When TaMo5Pt2 (P-4m2) is calculated with DFT (PBE), the density of states within about 0.2 eV of the Fermi level is 1.074 states/eV per atom.
We ran DFT (PBE) on 211 MAX phase AlNb2C (under biaxial strain of -3% in the (10-10) plane) and found that its density of states within about 0.2 eV of the Fermi level is 0.390 states/eV per atom.
We ran DFT (LDA) on trigonal RuCuNi (P3m1, #156) and found that its density of states within about 0.2 eV of the Fermi level is 1.099 states/eV per atom and its mean Fermi velocity is 3.168 10⁵ m/s.
We ran DFT (LDA) on antiperovskite Sc3BIn (Pm-3m, #221) and found that its density of states within about 0.2 eV of the Fermi level is 1.127 states/eV per atom.
When tetragonal AlCo2Nb (P4/mmm, #123) (using the NbRu2Al cell parameters) is calculated with DFT (LDA), the density of states within about 0.2 eV of the Fermi level is 1.060 states/eV per atom, the mean Fermi velocity is 2.031 10⁵ m/s, the spin polarisation near the Fermi level is 11.93 % and the largest spin moment on one atom is 0.731 μB. In experiments on unstrained AlCo2Nb (Fm-3m), the ordered moment is 0.67 μB (for Co).
We ran DFT (r2SCAN) on TiWRuIr (P4mm) (on the lattice of TiWRuCu) and found that its density of states within about 0.2 eV of the Fermi level is 1.004 states/eV per atom, its mean Fermi velocity is 2.917 10⁵ m/s, its Drude plasma energy (mean over directions) is 4.393 eV, its Drude plasma energy (in the basal plane) is 5.118 eV, its Drude plasma energy (along c) is 2.347 eV and its resistivity times mean free path, ρλ (mean over directions) is 9.729 10⁻¹⁶ Ω m².
When D022 niobium trialuminide is calculated with WC, the density of states within about 0.2 eV of the Fermi level is 0.133 states/eV per atom.
When WVC2 (R3m) is calculated with DFT (r2SCAN), the density of states within about 0.2 eV of the Fermi level is 0.582 states/eV per atom, the mean Fermi velocity is 4.027 10⁵ m/s, the Drude plasma energy (mean over directions) is 4.963 eV, the Drude plasma energy (in the basal plane) is 4.956 eV, the Drude plasma energy (along c) is 4.977 eV and the resistivity times mean free path, ρλ (mean over directions) is 9.016 10⁻¹⁶ Ω m².
We ran WC on tetragonal TaGeSi (P4/nmm, #129) (using the WGeSi cell parameters) and found that its density of states within about 0.2 eV of the Fermi level is 0.258 states/eV per atom.
We ran DFT (r2SCAN) on SrZn2Sb2 (P-3m1) and found that its density of states within about 0.2 eV of the Fermi level is 0.018 states/eV per atom.
When CsCl-type ZnLu is calculated with optB88-vdW, the density of states within about 0.2 eV of the Fermi level is 0.891 states/eV per atom and the mean Fermi velocity is 3.899 10⁵ m/s.
When kotulskite (PdTe) (P63/mmc) is calculated with DFT (r2SCAN), the density of states within about 0.2 eV of the Fermi level is 0.491 states/eV per atom, the mean Fermi velocity is 5.919 10⁵ m/s, the Drude plasma energy (mean over directions) is 5.664 eV, the Drude plasma energy (in the basal plane) is 5.131 eV, the Drude plasma energy (along c) is 6.602 eV and the resistivity times mean free path, ρλ (mean over directions) is 10.43 10⁻¹⁶ Ω m².
We ran DFT (PBE) on body-centered tetragonal indium metal (at p = 0.5 GPa) and found that its density of states within about 0.2 eV of the Fermi level is 0.466 states/eV per atom, its mean Fermi velocity is 14.47 10⁵ m/s, its Drude plasma energy (mean over directions) is 10.16 eV, its Drude plasma energy (in the basal plane) is 10.27 eV, its Drude plasma energy (along c) is 9.947 eV and its resistivity times mean free path, ρλ (mean over directions) is 7.413 10⁻¹⁶ Ω m². Experiment gives In (I4/mmm) at ambient pressure a plasma energy of 10.9 eV (unrestricted Drude plus two-Lorentz fit).
When cubic AgW3 (Pm-3m, #221) is calculated with DFT (r2SCAN), the density of states within about 0.2 eV of the Fermi level is 0.503 states/eV per atom and the mean Fermi velocity is 6.756 10⁵ m/s.
We ran DFT (PBE) on bct elemental tin (I4/mmm, #139) and found that its density of states within about 0.2 eV of the Fermi level is 0.536 states/eV per atom, its mean Fermi velocity is 15.00 10⁵ m/s, its shear modulus (Hill average) is 7.19 GPa, its Young's modulus (Hill average) is 20.50 GPa, its elastic constant C11 is 58.35 GPa and its elastic constant C12 is 42.81 GPa. Experiment gives Sn (I41/amd) a Young's modulus of 49.9 GPa (cast). Experiment gives Sn (tetragonal, I41/amd) a shear modulus of 20.38 GPa (polycrystal).
We ran DFT (PBE) on A15 SnV3 (Pm-3n, #223) and found that its density of states within about 0.2 eV of the Fermi level is 1.437 states/eV per atom.